Calculated properties

We ran PBEsol on the (110) InZn3 surface (Cmcm, orthorhombic) (slab thickness = 9.7 Å) (remark: doubtful) and found that its density of states within about 0.2 eV of the Fermi level is 0.359 states/eV per atom.

We ran PBEsol+SOC on the (110) Fe2PdPt surface (P4/mmm, tetragonal) (slab thickness = 3.8 Å) and found that its surface energy is 2.29 J/m².

We ran r2SCAN on Si_{Ga} in As2GaPd7 (I4/mmm, tetragonal) (1/5 substitution) and found that its density of states within about 0.4 eV of the Fermi level is 0.363 states/eV per atom.

We ran HSE06 on BaRh2Si2 (P2_1/c, monoclinic) and found that its calculated band gap is 0.00 eV.

We ran DD-r²SCANH on Li_{S} (site 3 of 3) in TiS3 (titanium trisulphide) (P2_1/m, monoclinic) (1/24 substitution) (remark: doubtful: a hybrid seldom loses a moment, so this one has probably kept a false state from its start) and found that its calculated widest gap near the Fermi level is 0.671 eV, its calculated gap between filled and empty levels is 0.000 eV, its net spin moment of the cell is 0.000 μB and its largest spin moment on one atom is 0.366 μB. Measurements on undoped TiS3 (P21/m) find an optical gap of 1.0 eV (rounded literature value).

When a neutral Al-on-Ti antisite (15-fold site) in Ti3AlO (Cmcm) (30-atom cell, from the pure elements) is calculated with HSE06 (remark: doubtful: it includes the strain energy of another functional's geometry), the formation energy is 1.15 eV.

We ran PBEsol on the (100) HOSeY surface (P2_1/m, monoclinic) (slab thickness = 10.3 Å) and found that its surface energy is 0.51 J/m².

We ran PBEsol on Ga substituting for B in V5BGe3 (P63/mcm) (1 in 4) and found that its substitution energy is 1.99 eV.